Calculated properties

Formula & Space group & Case & Theory & Result & observed \\
\hline
InGa3Al2N6 & Cm & +1% uniaxial strain along [010] & DFT (r2SCAN) & reciprocal of the direction-averaged inverse hole effective mass 0.548 m₀; E(ε) − E(0) 1.017 meV atom⁻¹; uniaxial stress (tension positive) 2.779 GPa & - \\
Ag$_2$MgSiS$_4$ & I$\bar{4}$ & - & DFT-PBEsol & calculated E$_g$^dir 1.887 eV & - \\
HfWO4 & P4/mmm & - & PET-OMat-S (machine-learned potential) & B$_0$ 250 GPa & - \\
B1 InN & - & - & WC & B$_0$ 180 GPa & bulk modulus 163 GPa (rock-salt, high-pressure phase, zero-pressure value, energy-dispersive XRD) \\
KBaPbNbO6 & F-43m & - & DFT-PBEsol & Voigt-Reuss-Hill Poisson ratio ν$_{VRH}$ 0.263; aggregate compressional wave velocity V$_P$ 6.155 km s⁻¹; polycrystalline shear wave velocity 3.491 km s⁻¹; elastic-constant Debye temperature T$_D$ 477.7 K & - \\
lithium tantalum oxide Li$_3$TaO$_4$ & Pmn2$_1$ & ε_[001] = +1%, uniaxial & hybrid DFT (HSE06) & calculated E$_g$^dir 7.226 eV & unstrained Li3TaO4 (alloy, Fm-3m): smallest direct gap 4.95 eV (diffuse reflectance) \\
TiMg$_2$SiO$_6$ & R3 & - & hybrid DFT (HSE06) & calculated bandgap 5.21 eV & - \\
Pb2SiC & Cm & - & DFT-PBEsol & N(E) within ~0.2 eV of E$_F$ 0.352 states/eV per atom & - \\